Calculated properties

crystal, symmetry, case, measured, functional, remark, computed band gap [eV]
cubic SnRuMn2, F-43m, "(111) biaxial strain, ε = -1.5%", -, HISS, -, 0.0
Si3Ge3N8, R-3m, -, -, HSE12s+SOC, -, 4.2
hexagonal Cu2Ti, P6/mmm, lattice parameters set to TiAg2 values, -, rMS-RPBEl, -, 0.0
AlN, Fm-3m, +1.2% shear strain between [110] and [001], "unstrained AlN (2H, P63mc): band gap 6.2 eV (300 K)", HSE06, -, 6.0
Ca2AgAu4Sb3, P-4m2, -, -, HSE06, -, 0.0
Hg5STe4, R3m, -, -, HSE06, -, 0.0
trigonal Zn2STe, P3m1, "+3% strain along the [11-20] axis, no transverse cell relaxation", unstrained ZnS0.5Te0.5 (alloy): band gap 2.36 eV, HSE06, -, 1.2
cubic lithium hexafluoroarsenate (LiAsF6), Fm-3m, lattice parameters set to LiPF6 values, -, HSE06, -, 8.4
monoclinic GaAlBi2O6, Cm, -, -, LAK, -, 2.9
tetragonal Ga2CaSiN4, I-42m, external pressure of 3 GPa, -, AM05, -, 2.0
wurtzite-stannite CdCu2SiS4, -, -0.75% strain applied along the [010] axis, "unstrained CdCu2SiS4 (wurtz-stannite, Pmn21): band gap 2.45 eV (300 K, indirect)", GW (G0W0@r²SCAN), doubtful: the differences between the cells may be largely numerical noise or rounding, 1.9
half-Heusler HfIrSb, F-43m, -, -, LAK, -, 1.3
rhombohedral AgPdC2, R-3m, -, -, HSE06, -, 0.0
LiPdAl2, Fm-3m, -, -, HSE06, -, 0.0
triclinic FeInF6, P-1, -1.5% strain applied along the [11-20] axis, -, PBEsol0, -, 5.8
orthorhombic B6NP5, Pmm2, -, -, GW (G0W0@r²SCAN), -, 1.8
1T-HfS2, P-3m1, -4.5% uniaxial strain along [11-20], unstrained HfS2 (P-3m1): band gap 1.96 eV, LDA, -, 0.5
orthorhombic CuC4N3, Ima2, -, -, r²SCAN+D3(BJ), doubtful: it relaxed to a cell whose proportions differ from the given one's by over 8%, 2.8
Gd2O3, C2/m, on the lattice of In2O3, unstrained Gd2O3 (Ia-3): band gap 5.3 eV (approximate), PBEsol, -, 2.6
LaPt2Ag3, P6/mmm, -, -, OFR2, -, 0.0
rhombohedral MgBaS2O8, R-3, "(10-10) biaxial strain, ε = +2.4%", -, HSE06, -, 7.9
trigonal SnMoScN, P-3m1, -, -, HSE12+SOC, -, 0.0
rhombohedral magnesium metagermanate (MgGeO3), R32, lattice parameters set to MgSiO3 values, "unstrained MgGeO3 (Pbca): optical gap 5.68 eV (polycrystal, 295 K, diffuse reflectance)", evGW@r²SCAN, -, 7.8
W2TiMoTe8, P-6m2, -, -, LDA, -, 0.0